Calculated properties

| crystal | space group | functional | remark | enthalpy of formation [eV per atom] | experiment |
|---|---|---|---|---|---|
| Zr8Fe3Pt | C222 | optPBE-vdW | doubtful: it includes the strain energy of another functional's geometry | -0.3 | - |
| ZrW$_2$MoSe$_7$S | Pm | LDA | doubtful: it includes the strain energy of another functional's geometry | -0.8 | - |
| Ta2RuCo2Ni3 | Amm2 | r2SCAN+rVV10 | - | -0.3 | - |
| ordered SrNiSn$_{0.5}$Si$_{0.75}$Ge$_{0.75}$ | Cm | PBEsol | - | -0.5 | - |
| Co$_5$RhNi$_5$ | P1 | MACE-MPA-0 (machine-learned potential) | - | 0.0 | - |
| Ti$_2$NbCu$_{12}$ | I4/m | PBEsol | - | 0.0 | - |
| pyrite-type RhO$_2$ | - | LDA | doubtful: it includes the strain energy of another functional's geometry | -1.2 | RhO2 (P42/mnm): formation enthalpy -244.9 kJ/mol (powder, 298.15 K, solid-state EMF cell) |
| Zr$_3$Al$_2$O | P4$_1$32 | optPBE-vdW | doubtful: it includes the strain energy of another functional's geometry | -1.3 | - |